* Co4Ge (I4/m): a learned potential, on a structure that the potential relaxed and DFT didn't volume of the MLFF-optimized structure without DFT optimization 11.15 Å³ per atom, MLIP formation energy (MLIP-relaxed structure, no DFT relaxation) -0.069 eV/atom, MLIP energy above competing phases (MLIP-relaxed structure, no DFT relaxation) 36 meV atom⁻¹
* In5Rb4 (F-43m): a learned potential, on a structure that the potential relaxed and DFT didn't volume of the MLFF-optimized structure without DFT optimization 37.23 Å³ per atom, MLIP formation energy (MLIP-relaxed structure, no DFT relaxation) 0.027 eV/atom, MLIP energy above competing phases (MLIP-relaxed structure, no DFT relaxation) 184 meV atom⁻¹
* BeYH2BO5 (Pc): a learned potential, on a structure that the potential relaxed and DFT didn't volume of the MLFF-optimized structure without DFT optimization 8.04 Å³ per atom, MLIP formation energy (MLIP-relaxed structure, no DFT relaxation) -2.674 eV/atom, MLIP energy above competing phases (MLIP-relaxed structure, no DFT relaxation) 53 meV atom⁻¹
* Co3La4GeC3 (Pm-3n): a learned potential, on a structure that the potential relaxed and DFT didn't volume of the MLFF-optimized structure without DFT optimization 18.83 Å³ per atom, MLIP formation energy (MLIP-relaxed structure, no DFT relaxation) -0.298 eV/atom, MLIP energy above competing phases (MLIP-relaxed structure, no DFT relaxation) 93 meV atom⁻¹
* dimolybdenum pentoxide (Mo2O5) (P2_1/c): a learned potential, on a structure that the potential relaxed and DFT didn't volume of the MLFF-optimized structure without DFT optimization 11.51 Å³ per atom, MLIP formation energy (MLIP-relaxed structure, no DFT relaxation) -1.961 eV/atom, MLIP energy above competing phases (MLIP-relaxed structure, no DFT relaxation) 28 meV atom⁻¹
* Mn4W2ZrB4 (I4/mmm): a learned potential, on a structure that the potential relaxed and DFT didn't volume of the MLFF-optimized structure without DFT optimization 10.72 Å³ per atom, MLIP formation energy (MLIP-relaxed structure, no DFT relaxation) -0.321 eV/atom, MLIP energy above competing phases (MLIP-relaxed structure, no DFT relaxation) 152 meV atom⁻¹
* tungsten monophosphide (WP) (I4_1md): a learned potential, on a structure that the potential relaxed and DFT didn't volume of the MLFF-optimized structure without DFT optimization 14.38 Å³ per atom, MLIP formation energy (MLIP-relaxed structure, no DFT relaxation) -0.373 eV/atom, MLIP energy above competing phases (MLIP-relaxed structure, no DFT relaxation) 45 meV atom⁻¹; vs observed: WP (Pnma): volume = 14.39 Å³/atom (diffraction)
* CaCeEu2Y2Bi3Au3O18 (P1): a learned potential, on a structure that the potential relaxed and DFT didn't volume of the MLFF-optimized structure without DFT optimization 14.13 Å³ per atom, MLIP formation energy (MLIP-relaxed structure, no DFT relaxation) -2.193 eV/atom, MLIP energy above competing phases (MLIP-relaxed structure, no DFT relaxation) 61 meV atom⁻¹
* AlRu2SmB (Cmcm): a learned potential, on a structure that the potential relaxed and DFT didn't volume of the MLFF-optimized structure without DFT optimization 16.23 Å³ per atom, MLIP formation energy (MLIP-relaxed structure, no DFT relaxation) -0.414 eV/atom, MLIP energy above competing phases (MLIP-relaxed structure, no DFT relaxation) 139 meV atom⁻¹
* CaCuOCl (R3m): a learned potential, on a structure that the potential relaxed and DFT didn't volume of the MLFF-optimized structure without DFT optimization 19.65 Å³ per atom, MLIP formation energy (MLIP-relaxed structure, no DFT relaxation) -2.012 eV/atom, MLIP energy above competing phases (MLIP-relaxed structure, no DFT relaxation) 67 meV atom⁻¹
* barium beryllium fluoride (BaBeF4) (P4/nmm): a learned potential, on a structure that the potential relaxed and DFT didn't volume of the MLFF-optimized structure without DFT optimization 13.38 Å³ per atom, MLIP formation energy (MLIP-relaxed structure, no DFT relaxation) -3.868 eV/atom, MLIP energy above competing phases (MLIP-relaxed structure, no DFT relaxation) 112 meV atom⁻¹; vs observed: BaBeF4 (Pnma): volume = 13.59 Å³/atom (diffraction)
* Li5AsO (Pnma): a learned potential, on a structure that the potential relaxed and DFT didn't volume of the MLFF-optimized structure without DFT optimization 12.06 Å³ per atom, MLIP formation energy (MLIP-relaxed structure, no DFT relaxation) -1.335 eV/atom, MLIP energy above competing phases (MLIP-relaxed structure, no DFT relaxation) 34 meV atom⁻¹
* AlFeZr2 (Cmcm): a learned potential, on a structure that the potential relaxed and DFT didn't volume of the MLFF-optimized structure without DFT optimization 17.87 Å³ per atom, MLIP formation energy (MLIP-relaxed structure, no DFT relaxation) -0.132 eV/atom, MLIP energy above competing phases (MLIP-relaxed structure, no DFT relaxation) 235 meV atom⁻¹
* IrMnB (Amm2): a learned potential, on a structure that the potential relaxed and DFT didn't volume of the MLFF-optimized structure without DFT optimization 11.28 Å³ per atom, MLIP formation energy (MLIP-relaxed structure, no DFT relaxation) -0.257 eV/atom, MLIP energy above competing phases (MLIP-relaxed structure, no DFT relaxation) 94 meV atom⁻¹
* TiPb2O5 (Cmce): a learned potential, on a structure that the potential relaxed and DFT didn't volume of the MLFF-optimized structure without DFT optimization 13.41 Å³ per atom, MLIP formation energy (MLIP-relaxed structure, no DFT relaxation) -1.770 eV/atom, MLIP energy above competing phases (MLIP-relaxed structure, no DFT relaxation) 123 meV atom⁻¹
* HfZrSnO5 (C2/c): a learned potential, on a structure that the potential relaxed and DFT didn't volume of the MLFF-optimized structure without DFT optimization 15.48 Å³ per atom, MLIP formation energy (MLIP-relaxed structure, no DFT relaxation) -2.968 eV/atom, MLIP energy above competing phases (MLIP-relaxed structure, no DFT relaxation) 300 meV atom⁻¹
* Al2Fe2TbB (P4/mmm): a learned potential, on a structure that the potential relaxed and DFT didn't volume of the MLFF-optimized structure without DFT optimization 14.15 Å³ per atom, MLIP formation energy (MLIP-relaxed structure, no DFT relaxation) -0.388 eV/atom, MLIP energy above competing phases (MLIP-relaxed structure, no DFT relaxation) 27 meV atom⁻¹
* GeNb2O7 (Ibam): a learned potential, on a structure that the potential relaxed and DFT didn't volume of the MLFF-optimized structure without DFT optimization 13.29 Å³ per atom, MLIP formation energy (MLIP-relaxed structure, no DFT relaxation) -2.507 eV/atom, MLIP energy above competing phases (MLIP-relaxed structure, no DFT relaxation) 94 meV atom⁻¹
* CaAl2SiC3 (Pnma): a learned potential, on a structure that the potential relaxed and DFT didn't volume of the MLFF-optimized structure without DFT optimization 12.13 Å³ per atom, MLIP formation energy (MLIP-relaxed structure, no DFT relaxation) -0.227 eV/atom, MLIP energy above competing phases (MLIP-relaxed structure, no DFT relaxation) 146 meV atom⁻¹
* Tl2ZnSb2Te5 (P21/m): a learned potential, on a structure that the potential relaxed and DFT didn't volume of the MLFF-optimized structure without DFT optimization 31.77 Å³ per atom, MLIP formation energy (MLIP-relaxed structure, no DFT relaxation) -0.247 eV/atom, MLIP energy above competing phases (MLIP-relaxed structure, no DFT relaxation) 32 meV atom⁻¹
* WLi3O5H (P1): a learned potential, on a structure that the potential relaxed and DFT didn't volume of the MLFF-optimized structure without DFT optimization 9.33 Å³ per atom, MLIP formation energy (MLIP-relaxed structure, no DFT relaxation) -2.169 eV/atom, MLIP energy above competing phases (MLIP-relaxed structure, no DFT relaxation) 51 meV atom⁻¹
* NbFeLiKO5 (C2): a learned potential, on a structure that the potential relaxed and DFT didn't volume of the MLFF-optimized structure without DFT optimization 12.44 Å³ per atom, MLIP formation energy (MLIP-relaxed structure, no DFT relaxation) -2.322 eV/atom, MLIP energy above competing phases (MLIP-relaxed structure, no DFT relaxation) 105 meV atom⁻¹
* ZrPt2Se4 (R-3m): a learned potential, on a structure that the potential relaxed and DFT didn't volume of the MLFF-optimized structure without DFT optimization 24.69 Å³ per atom, MLIP formation energy (MLIP-relaxed structure, no DFT relaxation) -0.647 eV/atom, MLIP energy above competing phases (MLIP-relaxed structure, no DFT relaxation) 219 meV atom⁻¹
* Ni2SrO4 (Pmmn): a learned potential, on a structure that the potential relaxed and DFT didn't volume of the MLFF-optimized structure without DFT optimization 11.87 Å³ per atom, MLIP formation energy (MLIP-relaxed structure, no DFT relaxation) -1.671 eV/atom, MLIP energy above competing phases (MLIP-relaxed structure, no DFT relaxation) 73 meV atom⁻¹